First-principles data

NbTcO4 (niobium technetium oxide) [C2/m, no. 12] was studied in DFT-r2SCAN, where its volume per atom equals 11.3 A^3/atom.

Within r²SCAN+D4, WOCl4 [I4, no. 79] is found to have a ΔH_f of -1.43 eV per atom. In the lab, WOCl4 (I4) shows a formation enthalpy of -671.1 kJ/mol (tetragonal, 298 K).

Within r²SCAN+U+rVV10, FeWCl6 [Cm] is found to have a calculated direct band gap of 1.46 eV.

CuMnInTe3 [Cm] was studied in r²SCAN linear response, where its linear-response magnon bandwidth W equals 12 meV, its Weiss constant θ from linear-response J_ij equals -126 K and its magnon velocity v_m calculated by the linear-response method equals 7.7 km/s.

Within r²SCAN+U, Ba3Fe2O7 (barium iron oxide) [I4/mmm, no. 139] (remark: the magnetic order is undecided) is found to have a magnetic moment per atom of 0.67 μB per atom.

Within DFT-r2SCAN, PtCrO4 (platinum chromium oxide) [I4_1md, no. 109] is found to have a volume per atom of 10.2 A^3/atom.

LiCu3TiS4 (lithium copper titanium sulfide) [Fmm2, no. 42] was studied in DFT-HSE06, where its calculated band gap equals 2.42 eV. Experimentally, LiCu3TiS4 (P-43m) has a band gap of 2.23 eV (powder, diffuse reflectance).

RuB2-type OsB2 was studied in DFT-PBE, where its compression modulus equals 312 GPa. In the lab, it shows a bulk modulus of 365 GPa (X-ray diffraction under pressure).

LiCoCrO3 [C2/m] was studied in r²SCAN+U, where its calculated direct band gap equals 2.84 eV.

V2CrB2P2 [P6_3/mmc, no. 194] was studied in DFT-r2SCAN, where its shear modulus of elasticity equals 179 GPa and its Young's modulus equals 428 GPa.

Within DFT-PBE, intermetallic Lu2CoAl2 [Immm, no. 71] is found to have a density ρ of 7.83 g cm⁻³, a cohesive energy per atom of 4.40 eV per atom and a Fermi-level density of states of 0.62 per eV per atom.

Within G0W0 from r²SCAN, before the exciton, CaP2N4 [P21] is found to have a calculated fundamental gap from G0W0 without electron–hole interaction of 6.50 eV.

Within DFT (LDA), Y2O3 (yttrium oxide) [R-3c, no. 167] (compare: structure) is found to have a volume in the local-density approximation of 13.91 A^3/atom and an energy of formation ΔE_f (DFT-LDA) of -3.881 eV per atom. When Y2O3 (Ia-3) is measured, the volume is 14.81 Å³/atom (diffraction). When Y2O3 (cubic, Ia-3) is measured, the formation enthalpy is -455.4 kcal/mol (298 K).

Rb2SrTa2O7 (rubidium strontium tantalum oxide) [I4/mmm, no. 139] was studied in DFT-r2SCAN, where its ΔH_f equals -2.98 eV per atom.

EuMg2As2 (europium magnesium arsenide) [P-3m1, no. 164] was studied in DFT-r2SCAN, where its ΔH_f equals -1.15 eV per atom.

intermetallic Re3Co [P6_3/mmc, no. 194] was studied in DFT-r2SCAN, where its volume per atom equals 13.5 A^3/atom.

NaMn2CuAs2 (sodium manganese copper arsenide) [Pmmn, no. 59] was studied in DFT-r2SCAN, where its largest atomic magnetic moment equals 3.96 μ_B, its magnetization equals 0.00 T and its min(E_non-FM) − E_FM equals -423 meV per magnetic atom.

Within DFT-r2SCAN, Ba3CuPdO5 (barium copper palladium oxide) [Imma, no. 74] is found to have a magnetic moment per atom of 0.00 μB per atom.

Within DFT-r2SCAN, K2Tl4Cu3Cl10 [Pmm2] is found to have a ΔH_f of -1.20 eV per atom.

Within r²SCAN+D4, BiSF [R-3m, no. 166] is found to have a ΔH_f of -1.35 eV per atom.

Within DFT-r2SCAN, intermetallic ZrPd2 [I4/mmm, no. 139] is found to have a volume per atom of 17.2 A^3/atom.

K35PtF39 [P4/m] (no spin) was studied in r²SCAN+rVV10, where its compression modulus equals 29 GPa.

Within DFT-PBE, intermetallic Ta3Ru2Ir5Cu10 [P4/mmm, no. 123] (treated as non-magnetic) is found to have a volume per atom of 13.7 A^3/atom.

MoO3 (molybdenum oxide) [P-1, no. 2] was studied in r²SCAN+rVV10, where its density ρ equals 4.65 g cm⁻³, its formation energy with respect to competing phases equals 39 meV per atom and its cohesive energy per atom equals 5.69 eV per atom. Measurements on MoO3 (Pnma) find a density of 4.7 g/cm³ (given as relative density). Measurements on MoO3 (rhombic, Pnma) find a cohesive energy of 5.5367 eV per atom (0 K).